Calculated properties

* MnNi3Ti2O8 (#166): rigid-ion Morse (force field) G_Hill 76.76 GPa, aggregate Young's modulus Y (VRH) 198.8 GPa, Γ-point frequency of the computational cell's topmost phonon branch 825.5 cm⁻¹, energy relative to the composition-weighted average of Ni2TiO4 and Mn2TiO4 in their Fd-3m forms 9.497 meV atom⁻¹, polycrystalline Poisson's ratio ν (Hill average) 0.295, longitudinal sound velocity v_l (polycrystalline) 7.285 km/s
* MgCdTe2 (P3m1), (11-20) surface, 9.2 Å film: PBE0@PBE calculated VBM–CBM gap 3.52 eV
* SrGaGeH (#156), Na_Sr, 1 in 9: DFT (PBEsol) a 4.194 Å, c 4.929 Å, ⟨d⟩ from the doped site to its 3 NNs 2.423 Å, relative variation of the volume per atom 0.053 %
* pilsenite (Bi4Te3), (11-20) slab, 8.9 Å film: DFT (PBE) electron affinity (EA) 4.00 eV
* ZrSSe (#164), two-dimensional structure, 3 layers: PBE+D3(BJ) VBM depth below vacuum 5.77 eV
* greenockite (CdS), (10-10) slab, 10.7 Å film: PBE0@PBE calculated smallest direct gap 3.076 eV [expt.: bulk CdS (P63mc): band gap 2.41 eV]
* Ba2SnTiO6 (#225), Fe_Ti, 1 in 4: DFT (PBE) substitution energy E_sub 6.69 eV
* Ge2As2Te5 (#164): HSE06 hybrid DFT calculated largest energy gap near the Fermi level 0.519 eV, calculated energy of the lowest unoccupied state relative to the highest occupied state 0.519 eV
* orthorhombic NiGe(010) surface (#62), 6.9 Å film: MACE-MPA-0 (machine-learned potential) γ_surf 1.34 J m-2
* GaAuS3 (#9): HSE06@PBE calculated VBM–CBM gap 2.07 eV
* PdNiGe2 (Pmn21), (100) surface, 3.5 Å film: DFT (PBE) calculated VBM–CBM gap 0.00 eV
* tetragonal WSi2(001) surface, 3.9 Å film: DFT (PBE) γ_surf 2.36 J m-2
* RhAl3 (#221), neutral H_i, 32-atom cell, Al-rich: PET-OMAD-S (machine-learned potential) defect formation energy 0.55 eV
* LiNbO3-type ZnGeO3 (R3c), (11-20) surface, 5.1 Å film: rigid-ion Morse (force field) γ_surf 1.73 J m-2
* TaVF(010) surface (#8), 6.1 Å film: DFT-LDA γ_surf 1.96 J m-2
* ScGa3Al2N6 (#8), C_N (next to 2 Ga and 2 Sc), 5.56% C: r2SCAN meta-GGA net magnetic moment of the simulation cell (spin only) 0.999 μ_B, maximum site-projected spin moment 0.390 μ_B
* Ru2Pt (#71): DFT (PBEsol) DOS within ~0.2 eV of E_F 0.782 states/eV per atom, mean carrier speed at the Fermi energy 5.039 10⁵ m/s
* BaCuCoAs2(100) surface (#119), 8.3 Å film: DFT (PBE) γ_surf 0.60 J m-2
* β-GaS (#194), two-dimensional structure, 3 layers: LDA (VWN) calculated VBM–CBM gap 1.71 eV [expt.: GaS (beta-GaS, hexagonal layered, P63/mmc): band gap 2.44 eV (few layers, 10.3 nm, spectroscopic imaging ellipsometry)]
* AlTaCSi (#160): r2SCAN meta-GGA a 3.038 Å, c 19.73 Å
* ordered Ga0.6Al0.4N (#119), Si_Ga (site 2 of 2), 1 in 15: DFT-LDA (remark: doubtful: it includes the strain energy of another functional's geometry) substitution energy E_sub 0.06 eV
* VWCN(11-20) surface (#160), 9.0 Å film: DFT (PBE) DOS within ~0.2 eV of E_F 0.565 states/eV per atom
* ordered Mg0.5Zn0.5Se0.25Te0.75 (#6), P_Te (site 3 of 3), under +2% of biaxial strain in the (001) plane ({0001} on the underlying hexagonal axes), 1 in 12: PBEsol+D3 (remark: doubtful) calculated largest energy gap near the Fermi level 0.841 eV
* Pt2GeSi (Pmma): DFT (PBE) DOS within ~0.2 eV of E_F 0.184 states/eV per atom, G_Hill 65.15 GPa, aggregate Young's modulus Y (VRH) 172.1 GPa
* Al5PAs4 (R3m): DFT (PBE) (remark: without LO-TO splitting) highest phonon wavenumber at q = 0 (without LO–TO splitting) 426 cm⁻¹
* NbSi2, (0001)-oriented slab, about 9 Å thick, with V for the outermost Nb: DFT (PBE) DOS within ~0.2 eV of E_F 0.737 states/eV per atom
* Ru3HgC (#166): RPBE (remark: doubtful) DOS within ~0.4 eV of E_F 1.116 states/eV per atom, spin polarisation near the Fermi level -12.22 %
* ordered Mg0.5Zn0.5Ge2O5 (#38): DFT (PBE) formation enthalpy -1.66 eV atom⁻¹
* vacancy-ordered double perovskite Cs2SnCl6: PET-OMat-S (machine-learned potential) average volume per atom 34.6 A^3/atom [expt.: volume 30.78 Å³/atom (diffraction)]
* ordered Mg0.5Zn0.5O (#156): r2SCAN meta-GGA elastic stiffness coefficient c44 47.20 GPa, polycrystalline Poisson's ratio ν (Hill average) 0.348, longitudinal sound velocity v_l (polycrystalline) 6.811 km/s, polycrystalline shear wave velocity 3.292 km/s, elastic Debye temperature θ_D 483.7 K
* L10 NiPt, Pd_Pt, 1 in 16: r2SCAN meta-GGA DOS within ~0.4 eV of E_F 1.018 states/eV per atom, spin polarisation near the Fermi level -58.89 %, net magnetic moment of the simulation cell (spin only) 20.19 μ_B, maximum site-projected spin moment 0.918 μ_B
* MoW2S6, two-dimensional structure: r2SCAN meta-GGA electron affinity (EA) 4.22 eV